Calculated properties

Compound  Space group  System  Method  Remark  Result  observed
CdCl2  R-3m  -  vdW-DF-C09  -  C33 29.26 GPa; C44 8.72 GPa; Poisson's ratio from the Hill-averaged bulk and shear moduli 0.302  -
SnGe  P63/mmc  -  PBE  -  density 6.348 g/cc; average nearest-neighbor distance 2.925 Å; a-axis lattice constant 4.105 Å; cell parameter along the c axis 6.858 Å; minimum nearest-neighbour distance for Sn 2.925 Å  -
ordered AlSb₀.₇₅P₀.₂₅  P4̄3m, no. 215  -  PBE  -  lowest q = 0 optical phonon frequency ν_opt (minus sign if imaginary) 70.37 1/cm  -
ordered Mg₀.₂₅Hg₀.₅Zn₀.₂₅Se  Pmm2, no. 25  -  PBE  doubtful: the gap is so narrow that the bands may be inverted  reciprocal of the direction-averaged inverse hole effective mass 0.104 m₀  -
KFe2As2  I4/mmm  -1.5% uniaxial strain along [110]  PBE  -  cell volume per atom 19.7 Å3/atom  -
FeIr₂NbO₈  Imm2, no. 44  -  PBEsol  -  formation enthalpy -1.49 eV/atom  -
RuCu2Al6  I4/mmm  +1.5% biaxial strain in the (001) plane  PET-OMAD-S (machine-learned potential)  -  cell volume per atom 16.2 Å3/atom  -
ordered InTe₀.₃₇₅Se₀.₃₇₅S₀.₂₅  P3m1, no. 156  +3% shear strain between [1-100] and [0001]  PBE+D3(BJ)  -  strain energy E_s 0.781 meV per atom; shear stress 0.258 GPa  -
strontium aluminum tantalate  P4/mmm, no. 123  +1% uniaxial strain along [100]  HSE06@PBE  -  calculated smallest valence-to-conduction band gap at the same k-point 3.548 eV  -
LaY₅Al₂O₁₂  Cm, no. 8  +2.25% shear strain between [001] and [010]  r²SCAN  doubtful  reciprocal of the direction-averaged inverse hole effective mass 1.986 m₀  -
La₂PdAuSi₄  Amm2, no. 38  -  r²SCAN+rVV10  -  DOS within ~0.2 eV of E_F 0.418 states/eV per atom  -
SiGe  Pmc21  -  HSE06@PBE  -  calculated smallest valence-to-conduction band gap at the same k-point 1.249 eV  -
CuAu-ordered In₀.₅Ga₀.₅P  -  -  PBEsol  -  bulk modulus B 75 GPa  -
ZrSn₄S₈Se₂  P3m1, no. 156  +1.5% biaxial strain in the (0001) plane  PBE+D3(BJ)  doubtful  reciprocal of the direction-averaged inverse hole effective mass 0.853 m₀  -
eta-AuSn₄  Ccce, no. 68  -2.25% biaxial strain in the (001) plane  PBE  -  DOS within ~0.2 eV of E_F 0.443 states/eV per atom; mean biaxial stress (tension positive) -1.839 GPa  -
ordered ZnSn₀.₅Ge₀.₅O₃  R3, no. 146  -  PBE  -  a-axis lattice constant 5.223 Å; cell parameter along the c axis 13.77 Å; density 6.403 g/cc; average nearest-neighbor distance 1.968 Å; minimum first-shell distance around Zn 2.006 Å; distance from Zn to its farthest first-shell neighbor 2.025 Å  -
ditungsten nitride  P3̄1m, no. 162  -1% biaxial strain in the (0001) plane  PBE  -  calculated bandgap 0.00 eV  -
lithium nitrate  R3̄c, no. 167  -  PBE  without LO-TO splitting  ω_max(Γ) 1334 1/cm  highest zone-centre phonon = 1385 cm⁻¹ (single crystal, polarized Raman spectroscopy)
ordered Ta₀.₅Nb₀.₅Ir  P4/mmm, no. 123  +0.8% biaxial strain in the (001) plane  PBE  -  DOS within ~0.2 eV of E_F 0.783 states/eV per atom  -
Ta2WCN2  Pm  +2.4% uniaxial strain along [001]  PET-OMat-S (machine-learned potential)  -  cell volume per atom 11.6 Å3/atom  -
GeTiO3  Pm-3m  -  PBEsol  -  Hill shear modulus 88.69 GPa; E_Hill 231.3 GPa; C11 344.1 GPa; C12 123.1 GPa; C44 76.53 GPa  -
ordered Mg₀.₅Zn₀.₅O  R3̄m, no. 166  -  PBE  -  calculated smallest valence-to-conduction band gap at the same k-point 2.991 eV  Mg0.5Zn0.5O (alloy, P63mc): band gap = 4.5 eV (film)
TiSnSe₄  -  isolated sheet  rSCAN  doubtful  DOS within ~0.2 eV of E_F 0.179 states/eV per atom  -
Ga₂BAs₃  P3m1, no. 156  -  HSE06  -  calculated smallest valence-to-conduction band gap at the same k-point 0.765 eV  -
BeHgZn₆S₈  P3m1, no. 156  -  PBEsol  -  reciprocal of the direction-averaged inverse hole effective mass 0.742 m₀  -
Ba₂SrTi₃O₉  Cmmm, no. 65  -1.2% uniaxial strain along [100]  SevenNet-l3i5 (machine-learned potential)  -  strain energy E_s 1.481 meV per atom; σ (uniaxial, tension positive) -3.094 GPa  -
InAlNSb  P3m1  -  r²SCAN+SOC  -  DOS within ~0.2 eV of E_F 0.164 states/eV per atom  -
NiAg₃  Cmmm, no. 65  -  PBE  -  Hill shear modulus 35.08 GPa; E_Hill 95.07 GPa; Poisson's ratio from the Hill-averaged bulk and shear moduli 0.355; longitudinal wave velocity of the polycrystalline aggregate 3.973 km/s; aggregate shear-wave velocity V_S 1.883 km/s; elastic-constant Debye temperature T_D 250.1 K  -
WGe₂O₆  C222, no. 21  -  r²SCAN  doubtful: it includes the strain energy of another functional's geometry  formation enthalpy -1.52 eV/atom  -
ordered Mg₀.₂₅Zn₀.₇₅O  Cc, no. 9  -  HSE06@PBE  -  calculated bandgap 3.14 eV  Mg0.25Zn0.75O (alloy, wurtzite, P63mc): band gap = 3.8 eV (film, 300 K, optical absorption)
ordered CdS₀.₅Se₀.₅  Cm, no. 8  Cm order with 56% unlike pairs  r²SCAN  -  ΔE relative to the Cm ordered structure (44% unlike pairs) -1.777 meV per atom  -
ZB indium monophosphide  -  -  PBE  -  calculated smallest valence-to-conduction band gap at the same k-point 0.441 eV  band gap = 1.29 eV (zincblende, 300 K)